At the AM05 level, LaAg2 (#191) (remark: without LO-TO splitting) shows a highest zone-center phonon of 150 cm-1.

At the r²SCAN level, AgAu2Sn (#25) (lattice fixed to that of AgCu2Sn) shows a density of states within about 0.2 eV of the Fermi level of 0.226 states/eV per atom.

At the revTPSS level, RhAl3 (#221) (ε_[111] = -1%, uniaxial) shows a volume of 14.2 Å³/atom.

At the GGA-PBE level, ordered ScSe0.75S0.25 (#221) shows a density of 4.693 g/cm³, a mean distance to the nearest neighbour of 2.708 Å, a lattice constant a of 5.415 Å and a mean distance from the Sc site to its 6 nearest neighbours of 2.708 Å.

According to r2SCAN+D3(BJ), SnF2Br2 (#65) ((010) plane strained biaxially by +2.4%) has a lattice constant a of 4.278 Å, a lattice constant b of 15.72 Å, a lattice constant c of 4.275 Å, a density of 3.657 g/cm³, a mean distance to the nearest neighbour of 2.257 Å and a shortest distance from Sn to its first shell of neighbours of 2.137 Å.

At the GGA-PBEsol level, Sc2In (#194) ((11-20) plane strained biaxially by -0.5%) shows a volume of 22.2 Å³/atom.

According to GGA-PBEsol, Li8S (Immm) (on the lattice of Ag8S) has a calculated band gap of 0.00 eV.

At the PBE+U level, Li3CuNi4O8 (#12) shows a formation energy of -1.41 eV/atom.

According to GGA-PBEsol, WMoN2 (P3m1) (P3m1 order with 12% unlike pairs) has a density of states within about 0.4 eV of the Fermi level of 0.367 states/eV per atom.

According to PET-OMAD-S (machine-learned potential), Ti2VMoSi4 (Pmm2) (remark: doubtful: it relaxed to a cell whose proportions differ from the given one's by over 8%; without LO-TO splitting) has a highest zone-center phonon of 449 cm-1.

At the LDA level, K2Mg5Sn3 (#139) shows a calculated band gap of 0.00 eV.

According to Stillinger-Weber (force field), Cd3SeTe2 (#156) has a volume of 31.8 Å³/atom.

At the rev-vdW-DF2 level, orthorhombic SiSe2 ((001) plane strained biaxially by -1.5%) shows a hole mass (harmonic mean over directions) of 1.111 m_e.

At the MACE-MPA-0 (machine-learned potential) level, ZrTiSi2 (P21/m) (remark: without LO-TO splitting) shows a highest zone-center phonon of 376 cm-1.

According to GGA-PBE, rutile TiO2 (#136) has a formation energy of -3.04 eV/atom. When it is measured, the formation enthalpy is -912 kJ/mol (rutile, 298 K).

At the r²SCAN level, Ca2RuO4 (#64) ((001) plane strained biaxially by +1%) shows a lattice constant a of 12.64 Å, a lattice constant b of 5.340 Å, a lattice constant c of 5.229 Å, a density of 4.615 g/cm³, a mean distance to the nearest neighbour of 2.082 Å and a shortest distance from O to its first shell of neighbours of 1.935 Å.

At the MACE-MPA-0 (machine-learned potential) level, SmPtNiSi2 (I4mm) shows a lowest optical phonon at the zone centre (negative if imaginary) of 96.97 cm⁻¹.

At the optB88-vdW level, TiNbN2 (#123) shows a density of states within about 0.2 eV of the Fermi level of 0.486 states/eV per atom, a mean Fermi velocity of 7.358 10⁵ m/s and an energy relative to the P-6m2 structure of -53.82 meV/atom.

At the WC level, InLiO (#123) ((110) plane strained biaxially by +1.5%) shows a density of states within about 0.2 eV of the Fermi level of 0.157 states/eV per atom.

At the LDA level, Co3Au3Sn2 (#160) (4 GPa) shows a change in volume of -2.865 %.

At the r²SCAN level, Ti3Mo3C4Si2 (#156) (lattice fixed to that of Ti3Ta3C4Si2) shows a density of states within about 0.4 eV of the Fermi level of 0.499 states/eV per atom.

According to PET-OMat-S (machine-learned potential), SnGeSiS6 (#9) ((001) plane strained biaxially by -1%) has a volume of 25.5 Å³/atom.

At the MEAM (force field) level, Fe4Co3Ni (#229) (ε_[111] = -2%, uniaxial) shows an energy relative to the unstrained cell of 5.657 meV/atom and a uniaxial stress, positive in tension of -8.033 GPa.

At the PET-OMat-S (machine-learned potential) level, HfNb6N7 (#166) shows a volume of 11.2 Å³/atom.

At the GGA-PBEsol level, KCdSb (#129) ((001) plane strained biaxially by -1%) shows an energy relative to the unstrained cell of 1.290 meV/atom and a mean in-plane stress, positive in tension of -0.579 GPa.

According to GGA-PBEsol, ordered Zr0.5Ti0.5O2 (#119) ((001) plane strained biaxially by -1%) (remark: without LO-TO splitting) has a highest zone-center phonon of 681 cm-1. In experiments on unstrained Zr0.5Ti0.5O2 (zirconium titanate, Zr/Ti disordered, Pbcn), the highest zone-centre phonon is 790 cm⁻¹ (powder, Raman spectroscopy).

At the rSCAN level, AuPdIn8 (#21) (remark: doubtful: it includes the strain energy of another functional's geometry) shows a formation energy of -0.19 eV/atom.

According to rev-vdW-DF2, TaPtSe4 (P2/m) has a volume of 22.6 Å³/atom.

At the r2SCAN+rVV10 level, dhcp Al (#194) shows a bulk modulus of 93 GPa. As measured, Al (Fm-3m) has a bulk modulus of 70 GPa (typical value).

According to Stillinger-Weber (force field), HgZn2S3 (P3m1) has a lowest optical phonon at the zone centre (negative if imaginary) of 33.26 cm⁻¹.

According to PET-OMat-S (machine-learned potential), ordered Ba0.5Sr0.5TiO3 (#123) (67% unlike-species pairs, P4/mmm ordering) has an energy relative to the Fm-3m order of -2.647 meV/atom.

According to GGA-PBE, IrPt3Al6 (P3m1) has a calculated band gap of 0.00 eV.